First-principles data

(110)-oriented Fe$_{2}$CoNi surface (space group P4/mmm, no. 123), t$_{film}$ = 8.1 Å
functional: LDA
largest spin moment on one atom: 2.807 μB

Sn$_{2}$Ge$_{3}$Se$_{2}$S$_{3}$ (space group Cm, no. 8)
functional: SevenNet-l3i5 (machine-learned potential)
formation energy: -0.31 eV per atom

ZrTiN$_{2}$ (space group Cmmm, no. 65), tin substituting for titanium (site 2 of 2), 25% Sn substitution
functional: WC
density of states within about 0.4 eV of the Fermi level: 0.334 states/eV per atom

Mg2Cu3Ag (space group R-3m)
functional: WC
remark: doubtful: the cell and its end members may not have kept one structure
energy of mixing from MgCu2 and MgAg2 in the Fd-3m structure: 28.39 meV/atom

(110)-oriented CoNiGeSi surface (space group Pmm2, no. 25), t$_{film}$ = 4.4 Å
functional: r2SCAN
remark: doubtful: the cells may differ in a second way, such as a distortion that only some of them made, so their differences needn't come from the stated change
density of states within about 0.2 eV of the Fermi level: 0.830 states/eV per atom

molybdenum disulfide, chlorine substituting for sulfur in a sheet, 4.17% Cl substitution
functional: LDA
remark: doubtful
work function: 4.50 eV

(11-20)-oriented Nb$_{2}$CN surface (space group P3m1, no. 156), t$_{film}$ = 9.8 Å
functional: PBEsol
surface energy: 1.68 J/m²

Mo$_{2}$SSe$_{3}$ (space group P2/m, no. 10), ultrathin sheet, 1L
functional: PBE+D3(BJ)
formation energy: -0.66 eV per atom

MgCdZn$_{2}$O$_{4}$ (space group P3m1, no. 156), neutral cadmium interstitial, supercell size: 32 atoms, reference: pure elements
functional: PBE+D3
remark: doubtful: it includes the strain energy of another functional's geometry
formation energy: 3.18 eV

YPb$_{2}$TaO$_{6}$ (space group Amm2, no. 38)
functional: PBE
hole mass (harmonic mean over directions): 0.765 m_e
shear modulus (Hill average): 16.69 GPa
Young's modulus (Hill average): 46.20 GPa

LaRh$_{2}$As$_{2}$ (space group P4/nmm, no. 129)
functional: PBE
lattice constant a: 4.343 Å
lattice constant c: 10.05 Å
density: 8.668 g/cm³
mean distance to the nearest neighbour: 2.652 Å
shortest distance between two atoms: 2.464 Å
experiment: a = 4.314, c = 9.88 Å (CaBe2Ge2-type tetragonal, 300 K, x-ray diffraction)

Mg$_{14}$AgSb (space group P-6m2, no. 187), neutral antimony-on-magnesium antisite defect (next to 2 Ag and 10 Mg), 32 atoms/cell
functional: r2SCAN
density of states within about 0.4 eV of the Fermi level: 0.360 states/eV per atom